Calculated properties

gallium arsenate (I-42m) by DFT (r2SCAN) → volumetric mass density 4.61 g cm⁻³, cohesion energy 4.37 eV per atom; vs measured: GaAsO4 (hexagonal, P3121): density 4.2 g/cm³ (calculated from X-ray cell)
Li4CaSeS2 (R-3m) by hybrid DFT (HSE06) → computed direct band gap 4.72 eV, volumetric mass density 2.42 g cm⁻³, signed distance to the hull of all other phases (positive above) 9 meV/atom
Ba2CdWO6 (R-3) by DFT (r2SCAN) → electron effective mass m* 2.02 m₀
CaMgAsI (R-3m) by HSE06+D3 → V/N 27.9 Å3/atom
PdMo2O7 (P1) by hybrid DFT (HSE06) → E_form -1.57 eV per atom
BiTeI (P3m1) by r2SCAN+rVV10, averaged at 300 K → ⟨m_h*⟩ 0.80 m₀
Cu2MgGeSe4 (Pc) by hybrid DFT (HSE06) → computed electronic band gap 1.36 eV
potassium azide (R-3m) by r2SCAN+rVV10 (remark: without LO-TO splitting) → highest-frequency Γ mode without LO–TO splitting 2148 cm⁻¹; vs measured: KN3 (I4/mcm): highest zone-centre phonon 2030 cm⁻¹ (powder, IR spectroscopy)
NaSrAs (P-62m) by DFT (r2SCAN) (remark: without LO-TO splitting) → highest-frequency Γ mode without LO–TO splitting 216 cm⁻¹
Ag2ZnGeS4 (I-42m) by DFT (r2SCAN) → E_form -0.46 eV per atom; vs measured: Ag2ZnGeS4 (phase not stated): formation enthalpy -449.2 kJ/mol (298 K)
NaTc3O9 (P-3m1) by PBEsol, from the Fermi surface → average plasma frequency ω_p 5.31 eV
RbY(TeO3)2 (P21/c) by hybrid DFT (HSE06) → computed direct band gap 4.75 eV
RbCuBr2 (P42/m) by r2SCAN+rVV10 → volumetric mass density 3.27 g cm⁻³, signed distance to the hull of all other phases (positive above) 61 meV/atom, cohesion energy 3.09 eV per atom
tetragonal bismuth oxyiodide by r2SCAN+rVV10 → min ω_opt(Γ) 46 cm⁻¹, wavenumber of the highest vibrational mode at the Brillouin zone center with TO–LO splitting 497 cm⁻¹
CsTiOF3 (P-62m) by r2SCAN+rVV10 → net magnetic moment μ 0.00 μB per atom
Rb2CuTaSe4 (Fddd) by r2SCAN+rVV10 → net magnetic moment μ 0.00 μB per atom
ordered Sr0.5Ca0.5SeS (C2) by HSE06+D3 → V/N 23.0 Å3/atom
AgTcO3 (Pm-3m) by DFT (r2SCAN) → hyperbolic bandwidth 0.40 eV, chroma C* 7, CIELAB L* 61, CIELAB a* 2, colour coordinate b* 7, minimum plasma energy over polarizations 2.58 eV
PbSnSe2 (R-3m) by r2SCAN+rVV10 → E_form -0.55 eV per atom
WP2 (C2/m) by anisotropic Eliashberg theory in PBEsol → superconducting transition temperature from anisotropic Eliashberg theory 0.1 K
Li3P2 (Immm) by DFT (r2SCAN) → V/N 15.2 Å3/atom
galena (lead sulfide) by r2SCAN+rVV10 → V/N 26.2 Å3/atom; vs measured: volume 25.86 Å³/atom (120 K, diffraction)
NaTl2BiF6 (Fm-3m) by hybrid DFT (HSE06) → high-frequency dielectric constant 2.72, min ω_opt(Γ) -76 cm⁻¹, wavenumber of the highest vibrational mode at the Brillouin zone center with TO–LO splitting 467 cm⁻¹
Na4ZnPBr3 (P63/mmc), gap: HSE06, wavelength: 589, thickness: 500 by r2SCAN with independent particles and HSE06's gap → spread of the absorption onset energy E_onset between polarisations 2.12 eV, abs. coeff. (589 nm) 0.00 per μm, theoretical maximum solar cell efficiency for a film 500 nm thick 16.1 %, high-frequency dielectric constant ε_∞ in the independent-particle approximation 4.15
CaRhGeH (P4/nmm) by DFT (r2SCAN) → V/N 16.6 Å3/atom
SrCd2Ga2 (I4/mmm) by DFT (r2SCAN) → computed electronic band gap 0.00 eV
NaBCl4 (I-42m) by DFT (r2SCAN) → net magnetic moment μ 0.00 μB per atom
Li2PdGe (Fm-3m) by DFT (r2SCAN) → net magnetic moment μ 0.00 μB per atom
LaCuAl3 (I4mm) by DFT (r2SCAN) → r2SCAN resistivity of a square wire of width 8 nm at 300 K 41.1 uOhm cm, electronic contribution to the thermal conductivity at 300 K 51 W/m-K
TaRuAs (F-43m) by hybrid DFT (HSE06) → computed direct band gap 1.76 eV
1T-HfSe2 (P-3m1) by r2SCAN+D4 → electron effective mass m* 0.53 m₀
Sr19V12O49 (P3), spin polarization neglected by DFT (r2SCAN) → V/N 16.5 Å3/atom